r2SCAN gives alpha-MoSi2 (I4/mmm) a formation energy of -0.47 eV atom⁻¹. As measured, it has a formation enthalpy of -137.1 kJ/mol (298 K, combustion calorimetry).
r2SCAN gives Cs<sub>2</sub>HgO<sub>2</sub> (I4/mmm) a ρ of 5.83 g/cm³, a formation energy with respect to competing phases of -238 meV per atom and an E<sub>coh</sub> of 2.66 eV atom⁻¹.
r2SCAN predicts that the (20-21) surface plane of PrPdZn (P-62m) has a surface formation energy of 1.08 J m⁻².
r2SCAN gives hexagonal Sm<sub>2</sub>O<sub>3</sub> (P-3m1) a ρ of 7.89 g/cm³ and a formation energy with respect to competing phases of 17 meV per atom. Experiment gives Sm2O3 (monoclinic, C2/m) a density of 7.68 g/cm³.